DFT results

Within r2SCAN meta-GGA, Cd$_{7}$S$_{4}$Te$_{2}$Se (space group Imm2) is found to have a volume of 28.4 Å³ per atom.
SrBaNI (space group P63mc) was studied in DFT (PBEsol), where its volume equals 28.2 Å³ per atom.
Within MACE-MPA-0 (machine-learned potential), Zn$_{2}$TiSi (space group P4/mmm) ((001)-plane biaxial strain: +1%) is found to have a volume of 14.5 Å³ per atom.
Within DFT-LDA, NOF (space group P212121) (at 4.5 GPa) is found to have a volume of 9.9 Å³ per atom.
Within DFT (PBEsol), rock-salt KF is found to have a volume of 18.7 Å³ per atom. As measured, it has a volume of 19.11 Å³/atom (diffraction).
Within HSE06 hybrid DFT, GaIn$_{3}$As$_{2}$BiSb (space group Cm) is found to have a volume of 30.9 Å³ per atom.
Within DFT (PBEsol), MoBaO$_{4}$ (space group I4$_{1}$/amd) is found to have a volume of 18.7 Å³ per atom. In experiments on MoBaO4 (I41/a), the volume is 16.67 Å³/atom (298 K, diffraction).
Within r2SCAN meta-GGA, Hf8Rh2AgAu (space group I4/mmm) is found to have a volume of 19.5 Å³ per atom.
InGa2BP4 (space group Pm) was studied in r2SCAN meta-GGA, where its volume equals 19.2 Å³ per atom.
Within r2SCAN meta-GGA, CsKH2S2 (space group Pm) (-2% biaxial strain in the (100) plane) is found to have a volume of 27.2 Å³ per atom.
Bi$_{2}$CaO$_{6}$ (space group P$\bar{3}$1m) ((0001)-plane biaxial strain: -0.5%) was studied in DFT (PBEsol), where its volume equals 14.6 Å³ per atom.
Within DFT (PBEsol), Mo$_{3}$Nb (space group Fm$\bar{3}$m) is found to have a volume of 15.8 Å³ per atom.